{"compound": "ullmannite (nickel antimonide sulfide)", "method": "r2SCAN+rVV10", "calculated bandgap energy [eV]": 0.00, "experimental value": "band gap 0 eV (metallic, no gap)"}
{"compound": "Fe₃Al₃Si₂", "space_group": "P1̄", "system": "double counting: fixed, kelvin: 600", "method": "r2SCAN+DMFT at 600 K with a fixed double counting, paramagnetic", "paramagnetic DMFT band gap [eV]": 0.0}
{"compound": "Cs₃BS₃", "space_group": "P2₁/c", "method": "hybrid DFT (HSE06)", "formation energy per atom [eV per atom]": -1.14}
{"compound": "PbTb₅Te₄", "space_group": "I4/m", "system": "(001)-oriented surface", "method": "r2SCAN+rVV10", "E_surf [J/m^2]": 0.63}
{"compound": "ErNi₃Al₉", "space_group": "R32", "method": "DFT (r2SCAN)", "B0 [GPa]": 115}
{"compound": "two-layer pseudowollastonite (CaSiO3)", "space_group": "C2/c", "method": "DFT (r2SCAN)", "formation energy per atom [eV per atom]": -3.26, "experimental value": "formation enthalpy -1630.7 kJ/mol (α, 298 K)"}
{"compound": "MnNiBi", "space_group": "F-43m", "method": "DFT (r2SCAN)", "V/N [A^3/atom]": 18.5}
{"compound": "SrLa4Sn15", "space_group": "P4/mmm", "system": "no spin", "method": "DFT (r2SCAN)", "mass density [g/cm³]": 7.24, "cohesive energy [eV per atom]": 3.84, "electronic density of states at the Fermi level N(EF) [per eV per atom]": 0.608}
{"compound": "Hf₄In₅Al", "space_group": "P4/m", "method": "r2SCAN+rVV10", "shear modulus of elasticity [GPa]": 63, "modulus of elasticity in tension [GPa]": 158}
{"compound": "Cs2K4Zn2O5", "space_group": "C2/m", "method": "hybrid DFT (HSE06)", "calculated bandgap energy [eV]": 3.14}
{"compound": "Ag₂PdF₅", "space_group": "C2/c", "method": "DFT (r2SCAN)", "formation energy per atom [eV per atom]": -1.37}
{"compound": "Pr₄SbTe₃", "space_group": "I4/mmm", "method": "r2SCAN+rVV10", "V/N [A^3/atom]": 32.7}
{"compound": "Ca₃Fe₂Si₄O₁₄", "space_group": "C2/c", "method": "r2SCAN+U", "calculated bandgap energy [eV]": 2.27}
{"compound": "D022 TaGa₃", "system": "(101)-oriented surface", "method": "DFT-LDA", "electron work function [eV]": 4.49}
{"compound": "SrHfP2", "space_group": "R-3m", "system": "(10-14) surface", "method": "the study of adsorption in HSE06+D4 (starting from r2SCAN's structures)", "E_ads(H) from HSE06+D4 [eV]": 0.04}
{"compound": "SrAg₂GeSe₄", "space_group": "I4̄", "system": "(100)-oriented surface", "method": "DFT (r2SCAN)", "E_surf [J/m^2]": 0.30}
{"compound": "Fe3Co4Si", "space_group": "I4/mmm", "method": "DFT (r2SCAN)", "surface energy of the most stable facet and termination [J/m^2]": 2.26, "work function of the most stable termination of the lowest-energy surface [eV]": 4.69}
{"compound": "Ni₃Cu₄Zn", "space_group": "C2/m", "system": "(311̄)-oriented surface", "method": "DFT (r2SCAN)", "remark": "on (31−1), with the saddle 0.46 eV below the gas", "dissociative adsorption barrier of gas-phase H₂ (r2SCAN) [eV]": 0}
{"compound": "Sr₂Mg₂Zn₁₅", "space_group": "R3̄m", "method": "DFT (r2SCAN)", "V/N [A^3/atom]": 17.1}
{"compound": "Ti₄Ge₃Si", "space_group": "P2₁/m", "system": "helium interstitial", "method": "DFT (r2SCAN)", "interstitial helium binding energy [eV]": -3.56, "relaxation volume of one He interstitial [Å³]": 8.1, "net spin moment change of the simulation cell after inserting one helium atom [Bohr magnetons]": 0.00}
{"compound": "Mg₂ZnTe₃", "space_group": "Cc", "method": "the study of doping limits (r2SCAN+rVV10, against HSE06's band edges)", "EC − EF at the n-type doping limit [eV]": 0.46, "p-type Fermi-level pinning energy above the valence-band maximum [eV]": 0.05, "higher of the two doping limits, each measured into the gap from its band edge [eV]": 0.46}
{"compound": "ScS₂", "space_group": "C2/m", "method": "DFT (r2SCAN)", "mass density [g/cm³]": 3.07, "signed distance to the hull of all other phases (positive above) [meV/atom]": 72, "cohesive energy [eV per atom]": 5.05}
{"compound": "ilmenite-type NiMnO₃", "system": "neutral oxygen vacancy defect", "method": "r2SCAN+U", "vacancy-induced Δμ_tot [Bohr magnetons]": 2}
{"compound": "CdIn₄As₄Se", "space_group": "R3m", "method": "r2SCAN+rVV10", "E_form of the lowest-energy stoichiometric antisite pair [eV]": 0.24}
{"compound": "MgCd₃S₄", "space_group": "Pmn2₁", "system": "(010)-oriented surface", "method": "DFT (r2SCAN)", "ionization potential (IP) [eV]": 6.44}
{"compound": "Sr₇RhRu₈F₄₈", "space_group": "P1", "method": "r2SCANh", "mass density [g/cm³]": 4.76, "signed distance to the hull of all other phases (positive above) [meV/atom]": 18}
{"compound": "Ba₂Ti₁₁O₂₄", "space_group": "P1", "system": "(010)-oriented surface", "method": "DFT (r2SCAN)", "E_surf [J/m^2]": 0.82}
{"compound": "Na₄(O₂)₃", "space_group": "Cc", "system": "(011̄2)-oriented surface", "method": "DFT (r2SCAN)", "E_surf [J/m^2]": 0.41}
{"compound": "Mg₇In₄", "space_group": "C2/m", "system": "(112)-oriented surface, slab: large", "method": "the study of adsorption in BEEF-vdW (on RPBE's structures)", "BEEF-vdW ensemble uncertainty in the Cl adsorption energy [eV]": 0.25}
{"compound": "Ag₂ZnSnTe₃S", "space_group": "Cm", "system": "interstitial tin", "method": "the study of a defect in HSE06 (with r2SCAN+rVV10's lattice and size correction)", "HSE06 donor charge transition level below the conduction band minimum [eV]": 0.37, "deepest defect level from the nearest band edge (HSE06) [eV]": 0.19}
{"compound": "Fe₃Co", "space_group": "P4/mmm", "system": "(112)-oriented surface", "method": "RPBE", "electron work function [eV]": 4.07}
{"compound": "cadmium silicon diphosphide", "space_group": "I4̄2d", "method": "DFT (r2SCAN)", "mass density [g/cm³]": 3.97, "signed distance to the hull of all other phases (positive above) [meV/atom]": -114, "cohesive energy [eV per atom]": 3.42, "experimental value": "density 4 g/cm³ (chalcopyrite)"}